Q: What does r2SCAN+rVV10 give for Ba2CaTi3O9 (P-3m1) (at the lattice parameters of Ba2SrTi3O9)?
A: The CBM effective mass is 0.62 mₑ.

Q: What does PBE give for vysotskite (PdS) (P42/m) (at 12 gigapascals)?
A: The volume per atom is 16.2 Å³/atom.
As measured, PdS (P42/m) at ambient pressure has a volume of 17.08 Å³/atom (diffraction).

Q: What does LDA give for BiSbS3 (R3m)?
A: The volume per atom is 23.6 Å³/atom.

Task: estimate the rev-vdW-DF2 result for SnGeSSe (Pmc21) (+2% biaxial strain in the (001) plane, other dimensions held).
Answer: calculated direct gap Eg,dir 0.886 eV

Task: estimate the rSCAN result for Ba3CaTa2O9 (P63/mmc).
Answer: calculated band gap 3.91 eV

Q: What does PBE give for ordered InGa0.5Al0.5O3 (R3)?
A: The calculated direct gap Eg,dir is 2.063 eV.

Task: estimate the PBE result for Na2InPb (F-43m) (remark: doubtful; without LO-TO splitting).
Answer: top zone-centre optical mode 122 cm^-1

Task: estimate the PBE result for W2CO (P-6m2).
Answer: density 14.93 g/cm³, average nearest-neighbor distance ⟨dNN⟩ 2.207 angstrom, cell length a 2.903 angstrom, c-axis length 6.028 angstrom and average distance from the W site to its 6 nearest neighbors 2.257 angstrom

Task: estimate the r2SCAN+D3(BJ) result for ordered W0.5Mo0.5PI (Pmc21) (at 1 gigapascals).
Answer: maximum distance from W to its first-shell neighbors 2.993 angstrom and relative volume variation -2.446 %

Task: estimate the PET-OMat-S (machine-learned potential) result for RhNi2Ag (P3m1).
Answer: bulk modulus K 164 GPa

Task: estimate the LDA result for Ge2BiGaTe5 (P3m1) (under uniaxial strain of +3% in the [1-100] direction).
Answer: calculated band gap 0.00 eV

Task: estimate the PBE0 result for tetragonal PbTiO3 (P4mm) (under uniaxial strain of -2.25% in the [001] direction).
Answer: calculated direct gap Eg,dir 4.657 eV

Q: What does r2SCAN give for C14 YOs2 ((0001) biaxial strain, ε = -1.5%)?
A: The density of states within about 0.4 eV of the Fermi energy is 0.774 states/eV per atom and the avg. in-plane stress (+ = tension) is -5.888 GPa.

Q: What does PBE give for CsHf2P2 (I4/mmm)?
A: The volume per atom is 30.1 Å³/atom.

Task: estimate the r2SCAN result for ordered GeS0.5Se1.5 (C2) (under uniaxial strain of +0.8% in the [001] direction).
Answer: strain energy Es 0.124 meV atom⁻¹ and uniaxial stress (+ tensile, − compressive) 0.188 GPa

Task: estimate the r2SCAN result for TiNbRu2 (P4/mmm) (remark: without LO-TO splitting).
Answer: top zone-centre optical mode 304 cm^-1

Task: estimate the PBEsol result for TiTa2NbCo8 (R3m) (under uniaxial strain of +1.6% in the [0001] direction).
Answer: magnetic moment per atom 0.15 μB/atom

Q: What does revTPSS give for PbSiSb2 (R3m)?
A: The density of states within about 0.2 eV of the Fermi energy is 0.403 states/eV per atom and the Fermi-surface average of vF is 6.487 10⁵ m/s.

Q: What does PBE give for CaCO3 (Ama2) (at 10 GPa)?
A: The lowest q = 0 optical phonon frequency ν_opt (minus sign if imaginary) is 99.04 cm^-1, the orientationally averaged electronic relative permittivity εr,∞ is 2.956 and the directionally averaged long-wavelength refractive index is 1.719.
As measured, CaCO3 (R-3c) at ambient pressure has an electronic permittivity of 2.63 (in the basal plane, infrared reflectance). As measured, CaCO3 (calcite) at ambient pressure has a refractive index of 1.658 (at 589 nm, one index of a birefringent crystal).

Task: estimate the PBE result for Nb3Mo3CuAl (R3).
Answer: volume per atom 16.1 Å³/atom

Task: estimate the rSCAN result for SiGeP2O (P21).
Answer: CBM effective mass 0.43 mₑ

Task: estimate the r2SCAN result for CdMn3Se4 (P3m1) (+1.6% biaxial strain in the (0001) plane).
Answer: largest local magnetic moment (spin contribution) 4.497 Bohr magnetons

Q: What does PBEsol give for Pt6TiSi2 (P-6)?
A: The volume per atom is 14.7 Å³/atom.

Q: What does LDA give for ordered Zr0.75Hf0.25O2 (R-3m) (at 10 gigapascals)?
A: The calculated direct gap Eg,dir is 3.745 eV.

Task: estimate the PET-OMat-S (machine-learned potential) result for ordered NaCl0.8Br0.2 (R-3m) ((0001) biaxial strain, ε = -0.75%).
Answer: volume per atom 23.7 Å³/atom

Task: estimate the MS2 result for TiSiN2O (Cc) (at 4 gigapascals).
Answer: volume per atom 13.4 Å³/atom

Task: estimate the SevenNet-0 (machine-learned potential) result for Al5BN6 (P3m1).
Answer: volume per atom 9.9 Å³/atom

Q: What does PET-MAD-S 1.6 (machine-learned potential) give for AlCu (P21/m)?
A: The volume per atom is 13.5 Å³/atom.
Experiment gives AlCu (C2/m) a volume of 14.03 Å³/atom (diffraction).

Task: estimate the r2SCAN+D3(BJ) result for ordered Sn0.875Si0.125 (Cm) ((001) biaxial strain, ε = -1.5%).
Answer: density of states within about 0.2 eV of the Fermi energy 0.039 states/eV per atom

Q: What does PBEsol give for Zr2TiNiSi4 (Pm) (-3% biaxial strain in the (010) plane)?
A: The cell length a is 4.907 angstrom, the unit-cell edge length b is 3.774 angstrom, the c-axis length is 6.623 angstrom, the density is 5.524 g/cm³, the average nearest-neighbor distance ⟨dNN⟩ is 2.415 angstrom and the shortest Ti–neighbor distance in the first coordination shell is 2.505 angstrom.

Task: estimate the LDA result for SnGe5 (P3m1) (at 6 gigapascals).
Answer: density of states within about 0.2 eV of the Fermi energy 0.051 states/eV per atom

Q: What does PBE give for ordered Sr0.75Ca0.25Se (Cmmm) (biaxially strained by -2.4% in the (001) plane, cell otherwise fixed)?
A: The lowest q = 0 optical phonon frequency ν_opt (minus sign if imaginary) is 65.53 cm^-1.